Calculations on modified-fluorite RuO2 with revTPSS yield a lattice constant a of 4.846 Å. Experimentally, it has a = 4.859 Å (time-of-flight neutron powder diffraction). With revPBE, we obtain for orthorhombic dysprosium iron oxide (DyFeO3) in Pnma a static dielectric constant of 54. Measurements on it find a static permittivity of 24.2 (along b, 2 K, LCR meter at 27 kHz). With revPBE+D3, we obtain for wurtzite ZnO an isotropic shear modulus of 36.8 GPa, an isotropic Young's modulus of 101 GPa, an isotropic Poisson's ratio of 0.373, an elastic constant C11 of 185 GPa, an elastic constant C12 of 114 GPa and an elastic constant C13 of 99.7 GPa. In experiments on it, the shear modulus is 45.55 GPa (wurtzite, single crystal, 293 K, Hill average from single-crystal constants, ultrasonic pulse), the Young's modulus is 116 GPa (ceramic, 298 K, 1.8% porosity), the Poisson's ratio is 0.36 (polycrystal, 298 K), the C11 is 209.7 GPa (single crystal, 300 K), the C12 is 117.7 GPa (wurtzite, 298 K) and the C13 is 105.1 GPa (single crystal). With r²SCAN, we obtain for tetragonal Li2PbGeS4 in I-42m a cohesive energy of 3.65 eV per atom. With rVV10, we obtain for α-BaZn2As2 in Pnma a formation energy of -0.7 eV/atom. Calculations on B1 RbBr with optB88-vdW yield a theoretical band gap of 4.2 eV. As measured, it has a band gap of 7.2 eV (rock salt, mostly low-temperature values). Calculations on monoclinic Ag2In2GeSe6 in Cc with LAK yield a volume of 29 Å³/atom. As measured, it has a volume of 25.76 Å³/atom (diffraction). Calculations on triclinic silver molybdenum oxide (Ag6Mo10O33) in P-1 with RPBE (remark: it relaxed far from the starting structure) yield a formation energy of -1.5 eV/atom. With r²SCAN, we obtain for hexagonal titanium silicide (Ti5Si3) in P6_3/mcm an isotropic shear modulus of 102 GPa, an isotropic Young's modulus of 249 GPa, an isotropic Poisson's ratio of 0.219, an elastic constant C11 of 300 GPa and an elastic constant C66 of 91.8 GPa. As measured, it has a shear modulus of 96 GPa (single crystal, Hill average of elastic constants measured by resonance), a Young's modulus of 268 GPa (nanoindentation), a Poisson's ratio of 0.22 (hexagonal D88 (Mn5Si3 type), single crystal, derived from measured single-crystal elastic constants), a C11 of 285 GPa (hexagonal Ti5Si3, 298 K) and a C66 of 89.3 GPa (single crystal, rectangular parallelepiped resonance). With r²SCAN-L, we obtain for CoSb3 in Im-3 a volume of 24 Å³/atom. Experimentally, it has a volume of 23.69 Å³/atom (diffraction). Calculations on Cs4Ge(P2Se6)2 in Pca21 (on the r2SCAN+rVV10 structure) with G0W0@HSE06 yield a theoretical least direct gap of 2.93 eV. Calculations on cubic SrF2 in Fm-3m with rVV10 (remark: without LO-TO splitting) yield a highest zone-center phonon frequency of 286 cm-1. As measured, SrF2 (Fm-3m) has a highest zone-centre phonon of 383 cm⁻¹ (fluorite, 300 K). Calculations on tetragonal beryllium boride (Be4B) in P4/nmm with HSE06+D3 yield a bulk modulus of 152 GPa. As measured, it has a bulk modulus of 132 GPa (ceramic, contains BeO and BeB2 impurities and some porosity). With r²SCAN, we obtain for antifluorite Na2Se in Fm-3m a lattice constant a of 6.768 Å. Experimentally, it has a = 6.809 Å (antifluorite). Calculations on rhombohedral LiBaB9O15 in R-3c (on the r2SCAN structure) with G0W0@HSE06 yield a theoretical least direct gap of 9.46 eV. With OFR2, we obtain for cubic Au-Ga compound AuGa2 in Fm-3m an isotropic shear modulus of 17.6 GPa, an isotropic Young's modulus of 49.9 GPa, an isotropic Poisson's ratio of 0.417, an elastic constant C11 of 115 GPa, an elastic constant C12 of 92.4 GPa and an elastic constant C13 of 92.4 GPa. With MS2, we obtain for Cr2O3 in R-3c a bulk modulus of 232 GPa. Experimentally, it has a bulk modulus of 224 GPa (corundum). Calculations on YAG (Y3Al5O12) in Ia-3d (on the r2SCAN structure) with an optimally tuned hybrid with spin-orbit coupling yield a theoretical band gap of 7.6 eV. Experiment gives it an optical gap of 6.4 eV (garnet, single crystal). With MS2, we obtain for orthorhombic barium manganese fluoride (BaMnF4) in Cmc2_1 an isotropic shear modulus of 22.0 GPa, an isotropic Young's modulus of 58.5 GPa, an isotropic Poisson's ratio of 0.328, an elastic constant C11 of 136 GPa, an elastic constant C12 of 39.4 GPa and an elastic constant C13 of 58.8 GPa. Calculations on alpha-GaTe with PBE0 yield a highest phonon at Γ with LO-TO splitting of 286 cm⁻¹. Calculations on pyrochlore Nd2Zr2O7 with r²SCAN yield a longitudinal speed of sound of 6.91 km/s, a transverse speed of sound of 3.87 km/s and a Debye temperature of 532 K. As measured, it has a Debye temperature of 514 K (pyrochlore, powder, calorimetric, heat capacity). With optB86b-vdW, we obtain for hexagonal In2BP3O12 in P6_3/m a formation energy of -2.2 eV/atom. Calculations on rock-salt AgBr in Fm-3m with RPBE yield a highest phonon at Γ with LO-TO splitting of 105 cm⁻¹ and a LO phonon at Γ of 105 cm⁻¹. Measurements on it find a zone-centre LO phonon of 132 cm⁻¹. Calculations on cubic cerium boride (CeB6) in Pm-3m with r²SCAN+rVV10 yield a lattice constant a of 4.120 Å. Measurements on it find a = 4.13 Å (D2_1 (CaB6 type)).